Relaxed structures from a DFT study of Ba on In's site in InN (P63mc)

They can include metastable forms and reference structures, such as a clean host or a free molecule. Learned potentials proposed many of the starting structures, and made any amorphous part.

A periodic cell (BaIn35N36, charge +1), relaxed in DD-RSH-CAM with forces of up to 0.12 eV/Å left:
72
Lattice="10.6423 0 0 5.3212 9.2165 0 0 0 11.4437" pbc="T T T"
In 3.596 2.101 0.03
In 6.975 2.075 0.025
In 8.893 5.148 0.009
In 12.464 5.128 0.021
In 14.14 8.079 0.021
In 7.143 8.186 0.01
N 5.347 5.136 2.148
N 10.654 8.198 2.145
N 3.568 2.065 2.185
N 7.116 2.052 2.173
N 8.899 5.123 2.169
N 12.439 5.127 2.18
N 7.117 8.215 2.169
N 14.203 8.209 2.17
N 10.671 2.059 2.34
In 7.115 4.113 2.849
In 5.345 7.18 2.848
In 1.799 1.04 2.913
In 5.333 1.019 2.858
In 8.886 1.034 2.919
In 3.579 4.117 2.861
In 10.668 4.103 2.907
In 8.886 7.175 2.857
In 12.418 7.177 2.855
N 5.333 1.024 5.014
N 3.58 4.116 5.02
N 7.111 4.115 5.01
N 5.345 7.175 5.009
N 8.889 7.177 5.019
N 12.423 7.177 5.012
N 1.804 1.029 5.083
N 8.869 1.025 5.083
N 10.662 4.115 5.079
In 3.579 2.072 5.7
In 7.083 2.075 5.685
In 10.661 2.057 5.712
In 5.346 5.136 5.716
In 8.879 5.135 5.707
In 12.448 5.133 5.702
In 7.116 8.19 5.708
In 10.657 8.2 5.711
In 14.205 8.169 5.685
N 7.044 2.072 7.845
N 14.185 8.136 7.846
N 10.613 2.02 7.949
N 3.563 2.073 7.86
N 5.335 5.127 7.89
N 8.862 5.122 7.872
N 12.444 5.113 7.861
N 7.101 8.174 7.873
N 10.644 8.191 7.883
In 8.77 0.967 8.431
In 1.824 1.007 8.506
In 10.656 4.134 8.518
In 5.302 1.021 8.556
In 3.565 4.106 8.571
In 7.102 4.101 8.566
In 12.405 7.147 8.557
In 5.329 7.172 8.565
In 8.871 7.161 8.559
N 8.425 0.777 10.577
N 2.025 0.958 10.663
N 5.287 1.005 10.721
N 3.591 4.125 10.745
N 7.131 4.095 10.747
N 10.7 4.298 10.669
N 12.381 7.142 10.722
N 5.336 7.213 10.747
N 8.877 7.164 10.728
Ba 10.463 1.9 11.256
In 5.359 5.15 11.433
In 10.641 8.19 11.428

A periodic cell (BaIn35N36, charge +1), relaxed in DD-RSH-CAM:
72
Lattice="10.6423 0 0 5.3212 9.2165 0 0 0 11.4437" pbc="T T T"
In 3.647 2.12 0.04
In 6.991 2.107 0.035
In 7.139 8.077 0.043
In 14.156 8.069 0.043
N 5.332 5.132 2.146
N 10.649 8.202 2.15
N 3.548 2.061 2.183
N 7.106 2.057 2.179
N 8.884 5.13 2.167
N 12.42 5.128 2.169
N 7.105 8.208 2.184
N 14.197 8.205 2.184
N 10.647 2.048 2.378
In 1.781 1.034 2.931
In 5.324 1.02 2.861
In 8.869 1.029 2.935
In 3.556 4.122 2.857
In 7.107 4.119 2.852
In 10.652 4.104 2.905
In 5.33 7.171 2.861
In 8.889 7.173 2.861
In 12.408 7.172 2.858
N 5.33 1.023 5.013
N 3.57 4.119 5.015
N 7.104 4.117 5.012
N 5.336 7.167 5.017
N 8.892 7.177 5.017
N 12.418 7.176 5.013
N 1.801 1.026 5.099
N 8.86 1.023 5.1
N 10.656 4.124 5.076
In 3.583 2.078 5.691
In 7.075 2.079 5.69
In 10.651 2.07 5.703
In 5.337 5.129 5.72
In 8.871 5.137 5.708
In 12.441 5.136 5.708
In 7.113 8.173 5.694
In 10.656 8.2 5.715
In 14.197 8.165 5.69
N 10.637 2.047 7.938
N 3.573 2.072 7.854
N 7.058 2.072 7.852
N 5.326 5.124 7.894
N 8.851 5.13 7.866
N 12.439 5.126 7.864
N 7.098 8.162 7.858
N 10.644 8.196 7.884
N 14.19 8.152 7.851
In 1.819 1.002 8.391
In 8.813 0.994 8.38
In 10.644 4.157 8.537
In 5.315 1.026 8.559
In 3.551 4.106 8.568
In 7.099 4.104 8.57
In 5.324 7.17 8.561
In 8.874 7.164 8.563
In 12.411 7.16 8.565
N 2.141 0.834 10.582
N 8.479 0.802 10.567
N 5.314 1.026 10.731
N 3.554 4.126 10.746
N 7.115 4.115 10.749
N 10.66 4.277 10.665
N 5.328 7.202 10.743
N 8.888 7.179 10.728
N 12.402 7.177 10.73
Ba 10.611 1.889 11.303
In 5.334 5.142 11.43
In 12.407 5.149 11.443
In 8.9 5.152 11.441
In 10.646 8.199 11.43

A periodic cell (BaIn35N36, charge -1), relaxed in r2SCAN with forces of up to 0.13 eV/Å left:
72
Lattice="10.6423 0 0 5.3212 9.2165 0 0 0 11.4437" pbc="T T T"
Ba 10.639 2.043 0.066
N 5.325 5.119 2.149
N 10.645 8.19 2.139
N 3.544 2.043 2.154
N 7.104 2.043 2.153
N 8.879 5.115 2.156
N 12.414 5.114 2.155
N 7.098 8.198 2.155
N 14.193 8.197 2.153
N 10.644 2.046 2.664
In 5.323 1.02 2.831
In 3.548 4.093 2.831
In 7.101 4.093 2.831
In 5.324 7.171 2.831
In 8.872 7.167 2.833
In 12.417 7.167 2.831
In 1.812 1.003 2.943
In 8.835 1.001 2.943
In 10.646 4.136 2.944
N 5.329 1.02 4.997
N 3.563 4.104 4.999
N 7.098 4.103 5
N 5.33 7.165 5
N 8.882 7.175 4.999
N 12.418 7.175 4.997
N 1.827 1.004 5.099
N 8.833 1.002 5.099
N 10.652 4.149 5.099
In 10.65 2.051 5.627
In 3.582 2.064 5.714
In 7.077 2.062 5.714
In 5.33 5.125 5.705
In 8.857 5.14 5.715
In 12.447 5.141 5.714
In 7.107 8.171 5.715
In 10.65 8.196 5.705
In 14.194 8.169 5.714
N 10.643 2.044 7.865
N 3.578 2.066 7.858
N 7.067 2.065 7.858
N 5.326 5.12 7.877
N 8.843 5.132 7.86
N 12.449 5.132 7.859
N 7.096 8.158 7.86
N 10.645 8.19 7.875
N 14.193 8.154 7.858
In 1.802 1.009 8.509
In 8.842 1.005 8.505
In 10.646 4.121 8.511
In 5.322 1.024 8.578
In 3.553 4.096 8.574
In 7.097 4.094 8.574
In 5.323 7.166 8.574
In 8.87 7.164 8.578
In 12.419 7.164 8.579
N 2.03 0.888 10.603
N 8.626 0.882 10.602
N 10.654 4.386 10.604
N 5.327 1.021 10.734
N 3.559 4.101 10.746
N 7.106 4.098 10.747
N 5.33 7.176 10.746
N 8.882 7.173 10.733
N 12.418 7.172 10.735
In 3.583 2.034 11.411
In 7.072 2.031 11.411
In 5.332 5.126 11.424
In 8.881 5.159 11.412
In 12.423 5.156 11.412
In 7.137 8.182 11.412
In 10.649 8.196 11.405
In 14.164 8.179 11.411

A periodic cell (BaIn35N36, charge -1), relaxed in r2SCAN with forces of up to 0.13 eV/Å left:
72
Lattice="10.6423 0 0 5.3212 9.2165 0 0 0 11.4437" pbc="T T T"
Ba 10.639 2.043 0.098
N 3.543 2.043 2.15
N 7.104 2.042 2.15
N 10.644 8.19 2.142
N 14.192 8.198 2.15
N 5.325 5.119 2.151
N 8.879 5.114 2.152
N 12.413 5.114 2.151
N 7.098 8.199 2.152
N 10.643 2.046 2.715
In 5.323 1.022 2.829
In 3.547 4.093 2.828
In 7.102 4.092 2.829
In 5.324 7.172 2.829
In 8.87 7.166 2.831
In 12.418 7.166 2.829
In 1.819 0.999 2.949
In 8.828 0.998 2.949
In 10.646 4.144 2.95
N 5.33 1.021 4.996
N 3.563 4.104 4.998
N 7.099 4.103 4.999
N 5.33 7.167 5
N 8.881 7.174 4.998
N 12.42 7.175 4.996
N 1.835 1 5.104
N 8.826 0.998 5.104
N 10.653 4.158 5.104
In 10.65 2.051 5.599
In 3.584 2.065 5.716
In 7.075 2.063 5.716
In 5.331 5.125 5.702
In 8.856 5.141 5.717
In 12.449 5.143 5.717
In 7.108 8.169 5.718
In 10.65 8.196 5.7
In 14.194 8.167 5.716
N 10.642 2.044 7.842
N 3.578 2.066 7.861
N 7.066 2.064 7.861
N 5.325 5.119 7.875
N 8.843 5.131 7.863
N 12.449 5.132 7.862
N 7.096 8.157 7.863
N 10.644 8.19 7.872
N 14.192 8.154 7.861
In 1.796 1.012 8.502
In 8.848 1.008 8.498
In 10.646 4.115 8.505
In 5.321 1.022 8.577
In 3.554 4.097 8.574
In 7.096 4.095 8.574
In 5.323 7.165 8.574
In 8.87 7.165 8.577
In 12.417 7.164 8.578
N 2.015 0.897 10.602
N 8.641 0.891 10.602
N 10.655 4.368 10.604
N 5.327 1.02 10.735
N 3.561 4.102 10.748
N 7.105 4.098 10.748
N 5.33 7.175 10.747
N 8.883 7.174 10.734
N 12.417 7.173 10.735
In 3.581 2.033 11.406
In 7.074 2.03 11.406
In 5.333 5.126 11.426
In 8.883 5.157 11.407
In 12.422 5.154 11.407
In 7.136 8.184 11.406
In 10.649 8.195 11.408
In 14.165 8.181 11.406
